Calculated properties

Crystal	Space group	System	Theory	Remark	Result	measured
Li2ZnSiS4	#33	-	HISS	-	calculated electronic band gap at the HISS level 5.17 eV; calculated Eg^dir − Eg (HISS) 0.00 eV	Li2ZnSiS4 (orthorhombic): band gap 3.9 eV
SrPb3O4	P-62c	(10-10) surface	r2SCAN	-	surface formation energy 0.32 J m-2	-
CuPaF6	R-3	(01-12) surface	r2SCAN+rVV10	may be polar	surface formation energy 0.74 J m-2	-
Y2CrSbO7	#74	-	r2SCAN+U	the magnetic order is undecided	total magnetic moment per atom 0.27 μ_B/atom	Y2CrSbO7 (pyrochlore, Cr/Sb disordered, Fd-3m): saturation moment per atom 0.2355 μB (powder, in a saturating field, SQUID magnetometry)
tsumoite (BiTe)	-	-	r2SCAN+rVV10	-	mass density 7.96 g/cm³; decomposition energy (negative if stable) 4 meV/atom; crystal binding energy relative to isolated atoms 2.73 eV/atom; total density of states (TDOS) at EF 0.02 per eV per atom	density 8.16 g/cm³ (tsumoite, hexagonal)
FeCo4Ga	#156	-	r2SCAN	-	enthalpy of formation -0.13 eV/atom	-
KRh2Sn	P63/mmc	-	r2SCAN	-	total magnetic moment per atom 0.00 μ_B/atom	-
La3AlC3	Pmma	face: (2 1 0)	r2SCAN+rVV10	-	surface energy γ of the (210) face with its energetically favored termination 0.94 J m-2; work function of the most stable (210) termination 2.48 eV	-
ordered CdTe0.25Se0.75	#121	-	r2SCAN	-	total magnetic moment per atom 0.00 μ_B/atom	-
YPd5Sn	#123	-	r2SCAN+rVV10	-	volume per atom 17.7 Å^3/atom	-
ZrSiS	P4/nmm	(001) surface	r2SCAN+rVV10	-	work function φ 4.81 eV	-
CaSiP2	P41212	-	DD-RSH-CAM	-	calculated Eg 1.80 eV	-
HgCd5O6	#12	-	the RPA on formation and cohesion (on r2SCAN's orbitals)	-	compound formation energy from RPA total energies -1.09 eV/atom; cohesive energy E_coh from ACFDT-RPA 2.78 eV/atom	-
1T-PtS2	#164	-	r2SCAN+rVV10	-	enthalpy of formation -0.45 eV/atom	formation enthalpy -110.5 kJ/mol (298 K)
SrPd	Cmcm	-	RPA on RPBE's orbitals, for r2SCAN's lowest face	-	surface formation energy calculated within the random-phase approximation (RPA) 0.55 J m-2	-
(001) Si2BAs surface	#122	-	r2SCAN+rVV10	may be polar	surface formation energy 1.81 J m-2	-
Ce3FeC3	#176	-	r2SCAN	-	bulk modulus B 94 GPa	-
Ba2GaGe	#38	-	r2SCAN+rVV10	-	enthalpy of formation -0.63 eV/atom	-
PrRhBr	#164	-	HSE06	4f levels left out	calculated Eg 0.00 eV	-
CoGa2F9	#12	-	r2SCAN	-	G 54 GPa; Young's modulus (Y) 140 GPa	-
Ca2PrPd3	#65	-	r2SCAN+rVV10	-	bulk modulus B 67 GPa	-
orthorhombic perovskite SrZrO3	#62	-	HSE06	-	calculated minimum vertical gap between the valence and conduction bands 5.37 eV; calculated E_gap with SO coupling 5.34 eV	-
Ca3Pd4Bi8	#55	interstitial H	r2SCAN+rVV10	-	interstitial hydrogen binding energy -0.31 eV; relaxation volume Ω_rel of an interstitial hydrogen atom 6.6 Å3; H-induced change in net cell magnetic moment (one atom added) 0.00 μB	-
Ca5In2As6	#55	elements: metals	r2SCAN	-	formation energy E_f of the most favorable swap defect between two different elements 2.17 eV	-